DFT results

At the DFT-r2SCAN level, Sr3Cu2As2F2 in R-3m shows a mean specific surface energy of the Wulff polyhedron of 0.68 J m-2, an area fraction of the dominant facet family in the Wulff shape of 33 %, a flatness of the equilibrium crystal habit of 1.61, a Wulff shape elongation of 1, a Wadell sphericity of the Wulff polyhedron of 0.90 and an E_f of a 5 nm nanoparticle of -1.891 eV/atom.
At the DFT-PBE level, LaAu in Pnma, orthorhombic shows an atomic volume of 27.9 Å³/atom.
At the DFT-r2SCAN level, the (001) surface plane of ThPa3As in I4/mmm, tetragonal shows a WF of 2.76 eV.
According to r2SCAN+rVV10, the (0001) surface of SrZrTeO6 in P312 (another cut) (remark: may be polar) has a γ_surf of 2.01 J m-2.
According to DFT-PBE, LaScRu4 in P-3m1, trigonal has a magnetic moment per atom of 0.00 Bohr magnetons per atom.
At the DFT code (PBE) with saddles level, copper–yttrium alloy (Y content: 0.15%, grain size: 160 nm, boundary type: Σ5(310)) shows a solute concentration in the grain interior of 0.078 at%, an E_seg of -2.04 eV and a log10 lifetime (h) of 4.47.
According to DFT-r2SCAN, the (103) surface of ThNi2Ge2 in I4/mmm has a ΔE_ads of undissociated H2 at the r²SCAN level of -0.18 eV.
At the DFT-r2SCAN level, Sr2CuNiN2 in P21/m shows a computed direct band gap of 0.33 eV.
According to our DFT code (r2SCAN), GaAs, doped with 10^19.55 cm⁻³ Zn, grown at 1000 °C with anion share 0.6 has a log10 of the p-type carrier density in 1/cm³ of 19.55, an E_A − E_V of 0.0222 eV, a log10 of the solubility limit in cm⁻³ of 20.79 and a μ − μ_sat of -0.757 eV.
According to DFT-PBE, the (111) surface of La3Pb in Pm-3m has a WF of 3.08 eV.
At the DFT-r2SCAN level, Pt3Cd2Ge in R-3m, rhombohedral shows a formation energy from the elements of -0.43 eV/atom.
According to DFT-r2SCAN, MgNi3C in Pm-3m, cubic has a calculated density of 6.51 g cm⁻³, a cohesive energy of 4.77 eV/atom and an electronic density of states at the Fermi level N(E_F) of 0.96 per eV per atom.
According to PBEsol interface line-up with HSE06 oxide band edges, the NbN electrode on a bilayer dielectric of 2.5-nm-thick HfO2 and 0.4-nm-thick SiO2 with 3 nitrogen atom(s) in the oxygen plane has a metal gate EWF of 4.35 eV.
According to r2SCAN+rVV10, LuI2 in P-3m1, trigonal has a magnetic moment per atom of 0.00 Bohr magnetons per atom.
According to DFT-PBE, the (101) surface plane of phi-AgIn2 has a WF of 4.01 eV.
At the HSE (33% exact exchange) defect and phase energies in mass action level, 45% ZnTe-alloyed MgTe:Li (N_Li = 10^15.4 cm⁻³, T_growth = 600 °C, anion share = 1) shows a μ − μ_sat of -0.936 eV.
At the B3LYP-D3(BJ) saddle energies with OrbMol vibrations in transition-state theory and a hole-coating simulation level, (CH3)2BCl (T = 150 °C) shows a log10 of the precursor exposure needed to coat the hole, in Pa·s of 1.50 and a log₁₀ θ (slower surface) of -3.75.
According to DD-RSH-CAM with spin-orbit coupling, beta-GaAlO3 has a computed band gap E_g of 6.94 eV. When GaAlO3 (alloy, R-3c) is measured, the band gap is 6.45 eV (film, XPS energy-loss onset).
According to BEEF-vdW, a H interstitial in ThAl4 in Imma, orthorhombic has a binding energy E_b of one inserted H atom of -0.16 eV, a relaxation volume of one H interstitial of 1.5 Å^3 and a change in the cell's net magnetic moment due to a single hydrogen interstitial of 0.00 μB.
At the DFT code (r2SCAN) level, Ga-doped Si (10^19.42 cm⁻³) grown at 1200 °C shows a log10 of the p-type carrier density in 1/cm³ of 19.42, a log10 of the solubility limit in cm⁻³ of 20.51 and a μ − μ_sat of -0.496 eV.
According to VASP (PBEsol, Makov-Payne), Sn in Al40Ga6B2N48 at −1.5% strain has an ε(+/−) depth of 0.299 eV, an effective correlation energy U_eff of -0.000303 eV and an optical ionization energy of 1.53 eV.
At the DFT-r2SCAN level, Cs2TlYF6 in Fm-3m shows a magnetic moment per atom of 0.00 Bohr magnetons per atom.
According to DFT-PBE, ZrRh2Te in P4/nmm, tetragonal has a formation energy from the elements of -0.48 eV/atom.
According to DFT-r2SCAN, the (331) surface plane of Heusler Rh2ZrSn in Fm-3m, cubic has a WF of 3.60 eV.